DFT results

[DFT (r2SCAN)] Zr2V2WRe intermetallic [C2/m]: cell volume per atom = 17.2 Å³/atom
[PET-OMAD-S (machine-learned potential)] scandium indium nitride Sc3In2N5 [C2/m]: bulk modulus B = 187 GPa
[DFT (r2SCAN)] silver zinc nitride AgZnN [P6_3/mmc]: average DOS within approximately ±0.2 eV of the Fermi level = 0.098 states/eV per atom
[DFT (PBE)] Ge2Bi2Te5 [Cm] (remark: doubtful: the gap is so narrow that the bands may be inverted): hole eff. mass (directional harmonic avg.) = 0.258 m₀
[PET-OMat-S (machine-learned potential)] zincospiroffite (Zn2Te3O8), biaxially strained by +2% in the (001) plane: energy difference ΔE with respect to the unstrained lattice = 3.430 meV/atom, mean biaxial stress (tension positive) = 1.708 GPa
[PBE+SOC] WVS4, sheet, +0.8% biaxial strain in its plane: average DOS within approximately ±0.2 eV of the Fermi level = 0.491 states/eV per atom
[PET-OMat-S+D3(BJ) (machine-learned potential)] BiSbS3 [Cm]: cell volume per atom = 24.8 Å³/atom
[TPSS] AlB3N4 [P-43m]: cell volume per atom = 7.1 Å³/atom
[DFT (PBE)] Al2CO (aluminum monoxycarbide) [R3m], in the Ga2CO lattice: mean nearest-neighbour (NN) spacing = 1.971 Å, mean distance d_avg of the 4 nearest atoms from the Al site = 2.031 Å
[SevenNet-l3i5+D3(BJ) (machine-learned potential)] HfSiO4 (hafnium orthosilicate) [P-6m2]: formation energy from the elements = -3.02 eV atom⁻¹ [observed: HfSiO4 (hafnon (zircon structure), I41/amd): formation enthalpy = -2050.6 kJ/mol (298 K, drop solution calorimetry)]
[DFT (PBEsol)] hafnium niobium sulfide HfNbS4, 2D form, in the HfNbSe4 lattice: work function Φ = 5.44 eV
[DFT (PBEsol)] Hf2SnGeO8 [Cmmm], +0.75% biaxial strain in the (010) plane: cell volume per atom = 11.7 Å³/atom
[DFT (PBEsol)] NbN (niobium mononitride) [I4_1md]: computed minimum direct band gap = 0.640 eV
[PET-OMat-S (machine-learned potential)] Pb4SeS3 [Pm-3m]: cell volume per atom = 27.9 Å³/atom
[AM05] SnCdCu2Te2S2 [Fmm2], biaxially strained by +1% in the (001) plane: cell volume per atom = 25.3 Å³/atom
[DFT (PBE)] Hg3Zn3Ga2 [Amm2] (remark: doubtful): average DOS within approximately ±0.2 eV of the Fermi level = 0.370 states/eV per atom
[DFT (PBEsol)] ZrTiO4 (zirconium titanate) [Cmmm], biaxially strained by -0.5% in the (001) plane: unit-cell edge length a = 6.608 Å, b-axis lattice constant = 6.673 Å, c = 3.118 Å, ρ_calc = 4.905 g/cm³, mean nearest-neighbour (NN) spacing = 1.981 Å, shortest Ti–neighbor distance in the first coordination shell = 1.944 Å [observed: unstrained ZrTiO4 (orthorhombic, Pbcn): density = 5.15 g/cm³ (theoretical density from unit cell)]
[DFT (PBE)] TiSiO4 (titanium orthosilicate) [C2] (remark: doubtful): electron band mass = 6.21 m₀
[hybrid DFT (HSE06)] Ga4SbAs3 [P-43m]: computed minimum direct band gap = 0.684 eV [observed: GaAs0.75Sb0.25 (alloy, F-43m): band gap = 1.08 eV (film, 300 K, photoemission)]
[mBJ] lanthanum yttrium indium oxide LaYIn2O6 [P3m1]: computed band gap = 3.04 eV
[hybrid DFT (HSE06)] FeSi-type RuSi [P213] (remark: doubtful: the step to a band edge, which was taken from another method's bands, may not hold here): computed band gap = 0.64 eV [observed: band gap = 0.31 eV (activated resistivity)]
[DFT (PBEsol)] FeBa2TeO6 [I4/mmm]: unit-cell edge length a = 5.768 Å, c = 8.156 Å, ρ_calc = 6.781 g/cm³, mean nearest-neighbour (NN) spacing = 2.206 Å
[PET-OMat-S+D3(BJ) (machine-learned potential)] strontium telluride SrTe2 [Pa-3]: shear modulus (VRH average) = 4.22 GPa, VRH-averaged elastic modulus E = 12.01 GPa, elastic stiffness constant C11 = 34.36 GPa, elastic stiffness constant C12 = 21.77 GPa, elastic stiffness constant C44 = 3.21 GPa, Poisson's ratio from the Hill-averaged bulk and shear moduli = 0.423
[DFT (PBEsol)] Zr4HfC2N3 [R3m], under 8 GPa: unit-cell edge length a = 3.217 Å, c = 39.34 Å, ρ_calc = 8.609 g/cm³, mean nearest-neighbour (NN) spacing = 2.260 Å, mean distance d_avg of the 6 nearest atoms from the Zr site = 2.279 Å